wz-GaN:Sr,Zr with 12.5% Sr and 12.5% Zr as percentages of all cation sites, fully relaxed, single Ga36Sr6Zr6N48 SQS; LDA (remark: not checked against measurements); lattice parameter a: 3.305 Å; c: 5.269 Å
anatase TiO2 with 2 La for Ti and 2 F for O in 8 formula units, lowest arrangement found, stress-free, space group P-1, the ideal anatase cell's axes a ≤ b; PBEsol (remark: not checked against measurements; the anatase cell is partly reconstructed); lattice parameter a: 3.734 Å; lattice parameter b: 3.787 Å; lattice constant c: 10.987 Å; V/f.u.: 38.45 Å^3; maximum deviation of the cell angles from 90°: 7.9 °
Cd-doped polar orthorhombic Hf0.5Zr0.5O2 (Pca2₁) with Cd on 9.38% of cation sites and charge-compensating vacancies on 4.69% of O sites, fully relaxed, single Zr15Hf14Cd3O61 SQS; PBEsol (remark: not checked against measurements; the polar phase is strongly distorted; a more distorted form of the stress-free polar phase is lower); lattice parameter a: 5.213 Å; lattice constant b: 5.080 Å; c: 5.101 Å
polar orthorhombic (Pca2_1) HfO2, Y on 6.25% of cation sites, Si on 3.12% of cation sites, compensating O vacancies on 1.56% of O sites, fully relaxed, single Hf29Y2SiO63 SQS; r2SCAN+rVV10 (remark: not checked against measurements); lattice parameter a: 5.238 Å; lattice constant b: 5.037 Å; c: 5.067 Å
h-BN-like bulk Al0.67Sc0.33N (layers kept flat) with 6.25% of the cations replaced by Zn and 2.08% of the N atoms removed for charge compensation, fully relaxed, single Al29Sc16Zn3N47 SQS; LDA (remark: not checked against measurements); lattice parameter a: 3.423 Å; c: 4.233 Å
Y-doped polar orthorhombic HfO2 (Pca2₁) with Y on 6.25% of cation sites and charge-compensating vacancies on 1.56% of O sites, (111) growth plane, -3% biaxial strain, disorder represented by a single quasi-random Hf30Y2O63 supercell; LDA (remark: not checked against measurements); lattice parameter a: 5.123 Å; lattice constant b: 4.944 Å; c: 4.994 Å
AlN with 18.8% cation-site Zr doping compensated by 6.25% cation-site vacancies in the layered-hexagonal (h-BN-type) phase, layers held planar, fully relaxed, single Al36Zr9N48 SQS; PBEsol (remark: not checked against measurements); lattice parameter a: 3.393 Å; c: 4.285 Å
oxygen-deficient Ga-doped rutile TiO2 (2 Ti-site Ga and 1 O vacancy in 24 f.u.), lowest arrangement found, stress-free, space group Amm2, the ideal rutile cell's axes a ≤ b; r2SCAN+rVV10 (remark: not checked against measurements); lattice parameter a: 4.582 Å; lattice parameter b: 4.582 Å; lattice constant c: 2.956 Å; V/f.u.: 31.02 Å^3; maximum deviation of the cell angles from 90°: 0.6 °
rock salt Al0.75Sc0.25N with Ge on 18.8% of the cation sites and compensating vacancies on 6.25% of the cation sites, stress-free, one quasi-random Al24Sc12Ge9N48 cell; r2SCAN+rVV10 (remark: not checked against measurements); lattice parameter a: 4.204 Å
(101)-oriented TiO2/SnO2 superlattice in the rutile structure, alternating blocks of 2 and 1 cation layers, unstressed cell, P21/c, crystallographic axes of ideal rutile; PBEsol (remark: not checked against measurements; the rutile cell can't hold a distortion that may lower it); lattice parameter a: 4.665 Å; lattice parameter b: 4.671 Å; lattice constant c: 3.046 Å; V/f.u.: 33.19 Å^3; maximum deviation of the cell angles from 90°: 0.1 °
α-YC2; r²SCAN; lattice parameter a: 3.6763 Å; lattice constant c: 6.1843 Å [experimental value: a = 3.664, c = 6.169 Å (diffraction)]
wurtzite Al0.67Sc0.33N with 16.7% B on the cation sublattice, (0001) growth plane, +1% biaxial strain, disorder represented by a single quasi-random Al24Sc16B8N48 supercell; PBEsol (remark: not checked against measurements); lattice parameter a: 3.255 Å; c: 4.783 Å